DFT results

The (110) surface of chalcopyrite CuGaSe2 (I-42d) (4.0 Å film) was studied in HSE06+D3(BJ), where its calculated bandgap energy equals 2.78 eV. Experiment gives bulk CuGaSe2 (chalcopyrite, I-42d) a band gap of 1.68 eV (300 K).
Within DFT (LDA), the (100) surface of MoPtNi (Imm2) (5.4 Å film) is found to have a vacuum work function of 4.86 eV.
A neutral vacant B site (site 2 of 2) in Ti₂TaNbB₈ (Pmmm) (24-atom cell) was studied in DFT-PBEsol, where its electronic density of states near the Fermi level (within about 0.4 eV) equals 0.174 states/eV per atom.
An isolated sheet of HfZrO₄ (C2/m) (2 layers) was studied in HSE06@PBE, where its VBM depth below vacuum equals 9.05 eV.
YLaSiGeO₇ (P1) was studied in DFT-PBE (remark: doubtful), where its hole effective mass (harmonic mean over directions) equals 2.859 m₀.
Within DFT-PBE, Co₂HfSi₂ (I4/mmm) is found to have a calculated bandgap energy of 0.00 eV.
Within optB88-vdW, a (001) slab of C49-TiSi₂ (3.5 Å film) (remark: doubtful: it includes the strain energy of another functional's geometry) is found to have a surface energy of 1.74 J m⁻².
A (11-20) slab of CdSnAs₂ (R-3m) (8.0 Å film) was studied in optB88-vdW, where its vacuum work function equals 4.83 eV.
AlIn₃P₂O₁₀ (P1) was studied in SevenNet-l3i5+D3(BJ) (machine-learned potential), where its ΔHf equals -2.06 eV atom⁻¹.
A (110) slab of rock-salt KCl (6.8 Å film) was studied in PBE+D3(BJ)-ATM, where its VBM depth below vacuum equals 5.64 eV. As measured, KCl (Fm-3m) has an ionisation energy of 8.6 eV (slow-electron absorption).
PtPdTe₄ (P2₁/c) was studied in PET-MAD-S 1.6 (machine-learned potential) (remark: without LO-TO splitting), where its highest optical phonon frequency at Γ equals 151 cm^-1.
Within DFT-PBEsol, an isolated sheet of WMoO₆ (Pm) (2 layers) (remark: doubtful) is found to have a conduction band minimum below the vacuum level of 8.08 eV.
Within DFT-r2SCAN, Bi substituting for As in NbSiAs (P4/nmm) (1 in 8) is found to have an electronic density of states near the Fermi level (within about 0.4 eV) of 0.232 states/eV per atom.
Within PBE+rVV10L, Y₆FeCu₃ (P-6) (remark: doubtful: it includes the strain energy of another functional's geometry) is found to have a ΔH_mix relative to Y₃Cu₂ (P63/m) and Y₃Fe₂ (P63/m) of 7.427 meV per atom.
A neutral As-on-B antisite in Al₃BAs₄ (R3m) (32-atom cell) was studied in RPBE, where its calculated energy gap between occupied and unoccupied states equals 0.000 eV.
An isolated sheet of Sn₃SSe₅ (P31m) (1 layer) was studied in DFT (LDA) (remark: doubtful), where its conduction band minimum below the vacuum level equals 5.54 eV.
A neutral Pd vacancy (next to 5 Al, 6 Pd and 2 Si) in Pd4Al3Si (R3) (32-atom cell, from the pure elements) was studied in PET-MAD-S 1.6 (machine-learned potential), where its formation energy equals 2.26 eV.
Ba₈HfZrO₁₂ (R-3) was studied in SevenNet-0 (machine-learned potential), where its ΔHf equals -2.87 eV atom⁻¹.
Within SCAN, an isolated sheet of Ge₄TeSe₃ is found to have a VBM depth below vacuum of 4.55 eV.
A (100) slab of VO₂(R) (9.1 Å film) was studied in RPBE, where its electronic density of states near the Fermi level (within about 0.2 eV) equals 0.376 states/eV per atom, its degree of spin polarisation around EF equals 99.58 % and its largest atomic spin magnetic moment equals 1.359 μ_B.
Within DFT-PBE, Zn substituting for Al in HfTaAlC (P-3m1) (1 in 8) is found to have an a-axis length of 3.188 angstrom, a lattice parameter c of 14.14 angstrom, a ⟨d⟩ from the doped site to its 12 NNs of 3.063 angstrom and a per-atom volume change ΔV/V0 of 0.141 %.
Within DFT-PBE, a (001) slab of rock-salt TaC (Fm-3m) (11.1 Å film) is found to have a vacuum work function of 3.61 eV. Experimentally, the (001) surface of TaC (Fm-3m) has a work function of 4.3 eV ((001) face, experiment quoted from Aizawa).
InGa₇As₇Se (P1) (close pair) was studied in DFT-PBEsol, where its a-axis length equals 7.792 angstrom, its b lattice parameter equals 8.109 angstrom, its lattice parameter c equals 12.63 angstrom and its d_min(Se–Se) equals 3.798 angstrom.
Within DFT (LDA), an isolated sheet of monoclinic GeP (2 layers) is found to have a VBM depth below vacuum of 5.36 eV.
Within r2SCAN+rVV10, a (11-20) slab of BiGaO₃ (R3c) (8.3 Å film) is found to have a conduction band minimum below the vacuum level of 4.04 eV.
A neutral single vacancy (site 1 of 2) in dhcp Al (P6₃/mmc) (48-atom cell, from the pure elements) was studied in PET-OMat-S (machine-learned potential), where its formation energy equals 0.49 eV.
An isolated sheet of TiSSe (P6₃mc) (2 layers) was studied in PBE+D3(BJ), where its cleavage energy equals 0.50 J m⁻².
Within LAK, Sc substituting for Y in C14 YOs₂ (P6₃/mmc) (25% Sc) is found to have an electronic density of states near the Fermi level (within about 0.4 eV) of 0.841 states/eV per atom.
The (111) surface of W (Im-3m) (3.6 Å film) was studied in DFT-PBE, where its vacuum work function equals 4.23 eV. Experiment gives it a work function of 4.38 eV ((111) face, thermionic).
A neutral vacant S site in Mo₂SSe₃ (P3m1) (24-atom cell) was studied in HSE06@PBE, where its calculated widest gap in the density of states around EF equals 0.500 eV and its calculated energy gap between occupied and unoccupied states equals 0.500 eV.
Within DFT (LDA), Cu substituting for Zn in a sheet of ZnGa₂S₄ (1 in 4) is found to have a vacuum work function of 4.99 eV.
A (11-20) slab of RbAsF₆ (R-3) (7.6 Å film) was studied in LAK, where its VBM depth below vacuum equals 10.05 eV.